Simulation summary

Compound  Space group  Case  Theory  Remark  Computed lowest direct bandgap [eV]  experiment
antimony(III) sulfide (Sb2S3)  No. 166  -0.75% equibiaxial strain in (0001)  PW91  -  0.237  unstrained Sb2S3 (Pnma): smallest direct gap = 1.72 eV (single crystal, direct, optical absorption)
Sc3In2GaN6  R3  -  HSE  -  2.601  -
Cd2SeS  No. 31  +0.5% equibiaxial strain in (001)  LDA (VWN)  -  0.396  -
Sr2PbSnO6  No. 123  -  rSCAN  -  1.082  -
GaAl2PAs2  No. 156  external pressure of 0.5 GPa  HSE06@PBE  -  2.248  -
Zn3S2Se  No. 156  -  r²SCAN  -  2.115  -
sodium hydroxide (NaOH)  No. 57  -  RPBE  -  3.315  -
MgCdSnGeO6  No. 146  -  HSE06@PBE  -  3.234  -
InGa2AlO6  No. 146  +1% equibiaxial strain in (0001)  PBE+D3  -  2.426  -
zinc silicon nitride (ZnSiN2)  No. 160  -  MS2  -  0.890  -
Ba2BiNbO6  No. 225  -  r²SCAN  -  2.592  Ba2BiNbO6 (double perovskite, R-3): smallest direct gap = 3.24 eV (film, UV-vis transmission and reflection)
CdI2-type hafnium disulphide  -  -  GW (G0W0@PBE)  -  2.827  -
Sn2Pt2S7Se  No. 156  -0.75% equibiaxial strain in (0001)  HSE06@PBE  doubtful: the step to a band edge, which was taken from another method's bands, may not hold here  1.966  -
hafnium dioxide (HfO2)  No. 141  with the lattice vectors of TiO2  PBE0  -  7.143  unstrained HfO2 (monoclinic, P21/c): smallest direct gap = 5.61 eV (powder, 300 K, diffuse reflectance)
SnGe2O6  C2  +2% biaxial strain in the (010) plane, other dimensions held  PBE0@PBE  -  5.181  -
silicon dioxide (SiO2)  No. 141  -2.4% [100] uniaxial strain  HSE06@PBE  -  8.671  unstrained SiO2 (P42/mnm): optical gap = 8.75 eV (single crystal, 290 K, optical absorption threshold)
BaPbZr2O6  No. 25  +1% [010] uniaxial strain  RPBE  -  3.656  -
Ba2In2O5  Ima2  -  HSE06@PBE  -  2.289  optical gap = 2.94 eV (at an unstated temperature, by diffuse reflectance spectroscopy, on a polycrystal)
BeGeAs2  No. 122  -  MS2  -  1.368  -
LiBiGe2O6  No. 123  -  HSE06+D3(BJ)  -  3.389  -
ScGa2Al3N6  C2/m  -  PBE0  -  5.106  -
CuPt-ordered GaAlAs2  R3m  -  LDA  -  0.675  -
Ga3P2Sb  P3m1  -  rSCAN  doubtful: the gap is so narrow that the bands may be crossed or inverted  0.084  Ga3P2Sb (alloy, F-43m): band gap = 1.65 eV (film)
scheelite hafnium germanate  -  -  GGA-PBEsol  -  4.332  -
BaCaZr2O6  No. 123  with the lattice vectors of BaSrZr2O6  HSE06@PBE  -  5.477  -
Cd2PI  No. 156  +1% [11-20] uniaxial strain  GGA-PBE  doubtful: the gap is so narrow that the bands may be crossed or inverted  0.101  -
NaCuTaNbO6  No. 146  -  LDA  -  0.889  -
Al2CS  No. 160  -  GW (G0W0@PBEsol)  -  2.612  -
Mg2AsI  R3m  -  HSE  -  1.467  -
CuBeN  No. 14  -  GGA-PBEsol  -  0.960  -
YSc2In2N5  No. 166  -  WC  -  1.784  -
MgTlH3  No. 221  +2% equibiaxial strain in (110)  HSE06@PBE  -  3.646  -